Calculated properties

r2SCAN predicts that Y2Hf3TiIr4 (C222) has a near-Fermi-level density of states (DOS, window half-width ≈ 0.4 eV) of 0.779 states/eV per atom, a highest Gamma-point phonon wavenumber of the calculated cell of 272.4 cm⁻¹ and a formation energy referenced to the I4/mmm phases of YTi2Ir2 and YHf2Ir2 of 12.20 meV/atom. LDA predicts that monoclinic MgSbO2F (P21/m, No. 11) (uniaxial strain ∥ [001]: +1%) has a calculated band gap of 3.31 eV. PBEsol gives Y3GaAl2N6 (P3m1) a bulk modulus of 137 GPa. PET-MAD-S 1.6 (machine-learned potential) gives hexagonal KLuPo2 (P63/mmc, No. 194) an atomic volume of 36.4 Å³ per atom. HSE06 predicts that hexagonal InCu (P63/mmc, No. 194) (at 10 GPa) has a softest optical mode frequency at q = 0 (negative if unstable) of 119.5 cm⁻¹. Experiment gives MgGeO3 (R-3) a highest zone-centre phonon of 722 cm⁻¹ (powder, Raman and infrared spectroscopy). PBEsol gives rhombohedral MgGeO3 (R32, No. 155) (remark: without LO-TO splitting) a top zone-centre optical mode of 705 cm⁻¹. PBEsol predicts that tetragonal Y2CdCu3 (P4mm, No. 99) has a bulk modulus of 85 GPa. HSE06 gives cubic Rb3TeH (Pm-3m, No. 221) a calculated band gap of 3.46 eV.